Task: estimate the DFT (r2SCAN) result for PaRe (Cmcm, orthorhombic).
Answer: E$_{form}$ 0.0 eV atom⁻¹

Q: What does DFT (r2SCAN) give for CsNi$_{2}$Te$_{2}$ (I4/mmm, tetragonal)?
A: The average volume per atom is 27 Å³ per atom.

Task: estimate the r²SCAN+U result for AgTiCl$_{6}$ (P2$_{1}$, monoclinic).
Answer: average volume per atom 33 Å³ per atom

Task: estimate the DFT (r2SCAN) result for UPSe (P4/nmm).
Answer: magnetic moment 0.7 μ_B/atom
Experimentally, UPSe (I4/mmm) has a saturation moment per atom of 0.3433 μB (5 K, spontaneous moment from easy-axis magnetisation).

Task: estimate the r²SCAN+rVV10 result for Rb$_{3}$Ag$_{3}$Bi$_{2}$ (R$\bar{3}$m, rhombohedral).
Answer: bulk modulus B$_{0}$ 20 GPa

Task: estimate the the learned potential PET-MAD, at its own relaxed structure and not DFT's result for ScTa$_{4}$C$_{3}$F (P$\bar{3}$m1, trigonal).
Answer: volume V after geometry optimisation with a machine-learned force field 12.95 Å³ per atom, E$_{f}$ (MLIP energies, MLIP-relaxed geometries) -1.282 eV atom⁻¹ and machine-learned force field energy above the hull of competing phases at MLFF-optimised geometries -21 meV atom⁻¹

Task: estimate the hybrid DFT (HSE06) result for CuFeBr$_{4}$ (P$\bar{4}$2c, tetragonal).
Answer: magnetic moment 0.0 μ_B/atom

Task: estimate the hybrid DFT (HSE06) result for CaIrO3-type MgGeO$_{3}$.
Answer: computed band gap 4.7 eV
When MgGeO3 (Pbca) is measured, the optical gap is 5.68 eV (polycrystal, 295 K, diffuse reflectance).

Task: estimate the DFT (r2SCAN) result for La2CoSn4 (Amm2).
Answer: average volume per atom 27 Å³ per atom

Task: estimate the hybrid DFT (HSE06) result for (H3O)GeF5 (P21).
Answer: computed E$_{g}$^dir 7.94 eV

Q: What does DFT (r2SCAN) give for GdPtSn (P-62m)?
A: The average volume per atom is 22 Å³ per atom.

Task: estimate the r²SCAN+U result for Sr$_{2}$CrO$_{4}$ (I4/mmm, tetragonal).
Answer: largest atomic magnetic moment 1.64 μB, μ_0M_s 0.00 T and min(E$_{non}$-FM) − E$_{FM}$ -35 meV per magnetic atom